TlInO$_2$ in #166 / mTASK / computed band gap 1.64 eV
Pb$_4$MgS$_5$ in #166, pressurized to 1 GPa / AM05 / computed band gap 0.18 eV
Co$_2$SbAsS$_2$ in #4 / SOGGA11-X / computed band gap 3.34 eV
V$_3$Mn$_2$Fe in #123 / PBEsol / computed band gap 0.00 eV
B2NP in P-4m2, -1.2% biaxial strain in the (110) plane / HSEsol / computed band gap 1.90 eV
TaZr2Mo5 in I4/mmm / LDA (VWN) / computed band gap 0.00 eV
ScIn$_2$AlN$_4$ in #65, uniaxial [001] strain of -1% / HSE06 / computed band gap 2.21 eV
Ti$_3$C$_2$N in #139 / MS-PBEl / computed band gap 0.00 eV
RuAgGaAl in #216 / HSE03 / computed band gap 0.00 eV
MgCd$_2$CoO$_4$ in #160 / LDA (remark: not the ground state) / computed band gap 0.00 eV
Ta$_2$O$_5$ in #59, (001) biaxial strain, ε$_∥$ = +4.5%, ε$_⊥$ = 0 / HSE06 / computed band gap 3.43 eV [measured: unstrained Ta2O5 (Amm2): band gap 4.0 eV (powder, diffuse reflectance)]
Ba$_2$Br$_5$ in #72, (001) biaxial strain, ε = -1.5% / vdW-DF-cx / computed band gap 0.00 eV
PtGe in #12, pressurized to 2 GPa / HSE12 / computed band gap 0.00 eV [measured: PtGe (phase not stated) at ambient pressure: band gap 0 eV (a metal, no gap)]
Nb$_3$Al in #123 / PBEsol / computed band gap 0.00 eV [measured: Nb3Al (phase not stated): band gap 0 eV (a metal, no gap)]
SAt in #2, lattice fixed to that of SeAt / rev-vdW-DF2 / computed band gap 0.61 eV
Sr$_2$HgO$_2$Cl$_2$ in #12 / r2SCAN / computed band gap 3.94 eV
ordered ZnIn$_{0.5}$Ga$_{0.5}$ in #123 / PBEsol / computed band gap 0.00 eV
SrZnAsI in #166 / r2SCAN+D3(BJ) / computed band gap 0.78 eV
δ-Al$_3$Ni$_2$, +2.25% shear deformation between [0001] and [11-20] / GAM / computed band gap 0.00 eV
KBiS$_2$ in #160 / PBEsol / computed band gap 1.30 eV [measured: KBiS2 (R-3m): band gap 1.55 eV (powder, diffuse reflectance)]
YScAl$_2$Ge$_2$ in #6 / HSE06 / computed band gap 0.00 eV
LaPdGaSi in #160 / HISS / computed band gap 0.00 eV
RuPdZnGa in #47 / HSE06 / computed band gap 0.00 eV
GaAl2P3 in P3m1, at 4 GPa / LDA / computed band gap 1.32 eV